Q: What does DFT (PBE) give for Heusler MnNi2Sn?
A: The density of states within about 0.2 eV of the Fermi level is 0.653 states/eV per atom, the mean Fermi velocity is 4.518 10⁵ m/s, the spin polarisation near the Fermi level is -26.68 % and the largest spin moment on one atom is 3.586 μB.

Task: estimate the DFT (PBEsol) result for rhombohedral ordered Sn0.5Si2.5N4 [R-3m, rhombohedral].
Answer: lowest optical phonon at the zone centre (negative if imaginary) 175.0 cm⁻¹, mean electronic relative permittivity 5.689, long-wavelength refractive index (mean over directions) 2.385 and birefringence (extraordinary less ordinary index) 0.070

Q: What does TPSS give for a free-standing 2D crystal of AsBiSe2Te (remark: doubtful)?
A: The electron affinity is 4.88 eV.

Q: What does DFT (PBEsol) give for BaSrCuO3 [Imm2] (-0.75% biaxial strain in the (001) plane)?
A: The density of states within about 0.2 eV of the Fermi level is 0.120 states/eV per atom, the energy relative to the unstrained cell is 1.112 meV/atom and the mean in-plane stress, positive in tension is -1.362 GPa.

Task: estimate the PET-OMat-S (machine-learned potential) result for orthorhombic O4SiTi [Cmmm, orthorhombic] (+1.6% biaxial (010) strain at constant perpendicular cell length) (remark: without LO-TO splitting).
Answer: top optical phonon 803 cm-1

Q: What does TPSS give for Ni5Si3 [Cmmm]?
A: The volume is 10.7 Å³/atom.

In the lab, unstrained O2Sn (rutile, P42/mnm) shows a highest zone-centre phonon of 782 cm⁻¹ (single crystal, B2g, Raman active).
Q: What does rigid-ion Morse (force field) give for rutile O2Sn [P42/mnm, tetragonal] (ε_[001] = +1.5%, uniaxial) (remark: without LO-TO splitting)?
A: The top optical phonon is 854 cm-1.

Task: estimate the r2SCAN meta-GGA result for monoclinic HLiO10P3V [C2, monoclinic].
Answer: largest spin moment on one atom 1.526 μB

Task: estimate the rev-vdW-DF2 result for alpha-BrSe (pressurized to 8 GPa).
Answer: calculated smallest direct gap 1.047 eV

Q: What does DFT (PBE) give for rhombohedral FeO3Sb [R3m, rhombohedral]?
A: The hole mass (harmonic mean over directions) is 1.632 m_e, the highest zone-centre vibration of the computed cell is 634.2 cm⁻¹ and the largest spin moment on one atom is 3.736 μB.

Measurements on unstrained Li2O (Fm-3m) find a volume of 8.23 Å³/atom (diffraction).
Q: What does rigid-ion Morse (force field) give for cubic Li2O [Fm-3m, cubic] (under biaxial strain of -0.8% in the (111) plane)?
A: The volume is 8.2 Å³/atom.

Q: What does optB88-vdW give for orthorhombic AgCu2Sn [Amm2, orthorhombic] (under biaxial strain of +0.75% in the (100) plane)?
A: The volume is 16.5 Å³/atom.

When N2SrTi (P4/nmm) is measured, a = 3.882, c = 7.701 Å (powder, diffraction).
Q: What does DFT (PBE) give for tetragonal N2SrTi [P4/nmm, tetragonal]?
A: The lattice constant a is 3.898 Å, the lattice constant c is 7.758 Å, the density is 4.606 g/cm³ and the mean distance to the nearest neighbour is 2.090 Å.

Task: estimate the HSE03 result for trigonal Al3As2P [P3m1, trigonal].
Answer: calculated smallest direct gap 2.805 eV

Experimentally, FeF2 (amorphous) has a saturation moment per atom of 1.3 μB (film, approximate; saturated at high field, below 21 K, magnetization).
Task: estimate the DFT (PBEsol) result for rutile FeF2 [P42/mnm] (+2% biaxial strain in the (001) plane, other dimensions held).
Answer: net moment 0.00 μB/atom

Task: estimate the DFT (PBEsol) result for monoclinic ordered Zn0.25Cd0.75S [Pm, monoclinic] (P1 configuration, 42% heteroatomic pairs).
Answer: energy of formation -0.65 eV/atom

Task: estimate the DFT (PBE) result for tetragonal ordered TiTa0.5Nb0.5Ru2 [P4/mmm, tetragonal] (ε_[110] = -1%, uniaxial).
Answer: calculated band gap 0.00 eV

Task: estimate the LAK result for orthorhombic Nb2TaTi [Pmmm, orthorhombic] (lattice fixed to that of TiTaW2).
Answer: density of states within about 0.2 eV of the Fermi level 1.371 states/eV per atom and mean Fermi velocity 4.624 10⁵ m/s

Q: What does DFT (PBEsol) give for orthorhombic Ba2BiNbO6 [Pmm2, orthorhombic]?
A: The volume is 17.3 Å³/atom.

Q: What does DFT (PBE) give for orthorhombic ordered Zr0.5Ti0.5Si [Pmn21, orthorhombic] (under biaxial strain of +0.8% in the (010) plane)?
A: The longest distance from Zr to its first shell of neighbours is 2.946 Å and the strain normal to the (010) plane is -0.639 %.

Measurements on BiFeO3 (perovskite) find a saturation moment per atom of 0.01 μB (in a saturating field, 5 K, weak ferromagnetism of canted antiferromagnet, epitaxial film, SQUID magnetometry).
Task: estimate the DFT (PBEsol) result for rhombohedral BiFeO3 (ε_[1-100] = -3%, uniaxial).
Answer: net moment 0.00 μB/atom

Task: estimate the DFT (PBE) result for orthorhombic NbO4Ru [Cmmm, orthorhombic] (under uniaxial strain of +1.6% in the [100] direction, other dimensions fixed).
Answer: net moment 0.17 μB/atom

Task: estimate the PBE+D3(BJ) result for rhombohedral HgPbTe2 [R3m, rhombohedral] (remark: without LO-TO splitting).
Answer: top optical phonon 140 cm-1

Task: estimate the PBE+D3(BJ) result for hexagonal S2SnTe2W [P-6m2, hexagonal] (pressurized to 6 GPa).
Answer: volume 20.8 Å³/atom